r2SCAN predicts that HfCu2 (I4/mmm) has an average volume per atom of 14.8 Å³ per atom. HSE06 gives Cu4AuSc5O10 (C2/m) a calculated bandgap energy of 3.50 eV. r²SCAN+rVV10 predicts that Pb₂TeO₅ (C2/c, monoclinic) has an average volume per atom of 14.6 Å³ per atom. In experiments on it, the volume is 14.66 Å³/atom (diffraction). DD-r²SCANH predicts that CrVO4-type AlPO₄ has a calculated bandgap energy of 9.61 eV. When AlPO4 (phase not stated) is measured, the optical gap is 8.1 eV. r2SCAN gives intermetallic MgPtCu (Pnma, orthorhombic) a formation energy per atom of -0.49 eV per atom. r2SCAN predicts that the (0 0 1) surface plane of scandium mercury silicide Sc₄HgSi₄ (Pmmn, orthorhombic) (same facet, different termination) has a surface formation energy of 0.64 J m⁻². r2SCAN predicts that AcNiGe (P4/nmm) has a ρ of 8.67 g cm⁻³, a decomposition energy ΔEd (compound minus competing phases) of 71 meV atom⁻¹, a cohesive energy Ec of 4.62 eV per atom and a DOS at EF of 0.68 per eV per atom. r²SCAN+rVV10 predicts that intermetallic BaTh₄Co₄ (Pmmn, orthorhombic) has a formation energy per atom of -0.09 eV per atom. r2SCAN gives the strontium cadmium bromide SrCd₂Br₆ (C2/m, monoclinic) a highest hole effective mass in any crystal direction of 5.17 m₀, a VB1–VB2 splitting at the VBM of 0.18 eV, a minimum energy separation to the next conduction band for states near the CBM of 1.08 eV, a closest approach in energy of the top valence band to the next lower band around the VBM of 0.00 eV, an abs(Ec↑ − Ec↓) of 0.00 eV and an energy separation between the VBM and the opposite-spin valence band edge of 0.00 eV. r2SCAN gives K₄Zr₆SbTe₁₁ (0 0 1) (Pm, monoclinic) a surface formation energy of 0.27 J m⁻². PBE gives the protactinium nitride PaN (Fm3̄m, cubic) an average volume per atom of 15.2 Å³ per atom. VASP (PBEsol with hybrid band edges) predicts that CuI, doped with 10^16.5 cm⁻³ Li, grown at 240 °C with anion share 0.81 has a log10 p (cm^-3) of 18.88, an acceptor ionization energy of 0.150 eV, a log10(compensating charge concentration [cm^-3]) of 16.91, a log10 of the solubility limit in cm⁻³ of 21.25 and a supersaturation expressed as a chemical potential difference of -0.484 eV. PBE gives the (1 1 2) surface plane of barium silicide Ba₅Si₃ (I4/mcm, tetragonal) a vacuum work function of 1.94 eV. r2SCAN predicts that Bi2CuFeO6 (R3) has an average volume per atom of 12.0 Å³ per atom. r2SCAN gives the iron zinc aluminum boride Fe₃ZnAlB₃ (Cmcm, orthorhombic) a decomposition energy ΔEd (compound minus competing phases) of 21 meV atom⁻¹ and a DOS at EF of 0.18 per eV per atom. r2SCAN gives intermetallic ZrGa₂ (1 1 0) (I4/mmm, tetragonal) a surface formation energy of 1.25 J m⁻². r²SCAN+rVV10 predicts that the (111) surface of La2RhIr (Fm-3m) (another cut) has a vacuum work function of 2.78 eV. r²SCAN+rVV10 gives Ba₄Ge₄H (Pmmn, orthorhombic) a formation energy per atom of -0.72 eV per atom. r2SCAN predicts that LiMgPd (Pbam) (no spin) has a formation energy per atom of -0.48 eV per atom. r2SCAN gives the (1 1 0) surface plane of barium nickel germanide BaNi₄Ge (Cmmm, orthorhombic) (non-spin-polarized) a surface formation energy of 1.11 J m⁻². PBE predicts that the (111) surface of Co2P (Fm-3m) (no spin) has a vacuum work function of 4.40 eV. r²SCAN+rVV10 predicts that LiLaSiS₄ (Ama2, orthorhombic) has a formation energy per atom of -1.65 eV per atom. PBE predicts that face-centered cubic Rh has a ρ of 12.17 g cm⁻³, a decomposition energy ΔEd (compound minus competing phases) of -1 meV atom⁻¹, a cohesive energy Ec of 5.73 eV per atom and a DOS at EF of 1.35 per eV per atom. When it is measured, the density is 12.4 g/cm³ (cubic) and the cohesive energy is 5.77 eV per atom (heat of sublimation). PBE predicts that the (111) surface of ThGa (Cmcm) has a vacuum work function of 3.64 eV. r2SCAN predicts that the potassium sodium lutetium oxide K₂NaLu₃O₆ (C2/m, monoclinic) has an average volume per atom of 14.7 Å³ per atom. B3LYP-D3(BJ) predicts that HF with O=C(O)C(F)F at 270 °C and 15000 Pa (remark: the pressure is the additive's, beside 1,000 Pa of HF) has an ETS (additive-assisted, on oxide) of 0.24 eV. PySCF (B3LYP, small basis) gives (CH3)3Si–N(CC(F)(F)F)CC(F)(F)F at T = 100 °C a transition state energy ETS on the oxide surface of 1.18 eV, a reaction energy ΔE on oxide of -0.73 eV and a log (base 10) of the selectivity factor for oxide of 9.06. r²SCAN+rVV10 predicts that Ti5Rh4Pb2 (I4/mmm) has a total magnetic moment per atom of 0.25 μB/atom. HSE06 gives LiAl(CO₃)₂ (R3̄, rhombohedral) a formation energy per atom of -2.01 eV per atom. r²SCAN+rVV10 gives the (1 1 0) surface plane of thorium platinum tin germanide Th₂PtSnGe₂ (Imm2, orthorhombic) a surface formation energy of 1.06 J m⁻². Our DFT code (r²SCAN, Freysoldt) gives a single Ti dopant in Y₂O₃ at a relative chemical potential Δμ(O) of −2 eV a relaxation energy for the first trapped electron of 0.960 eV, an optical ionization energy of the first trapped electron of 2.27 eV and a binding energy of 0.000 eV. PBE predicts that the calcium thorium nitride CaTh₂N₃ (P3̄m1, trigonal) has a formation energy per atom of -1.42 eV per atom.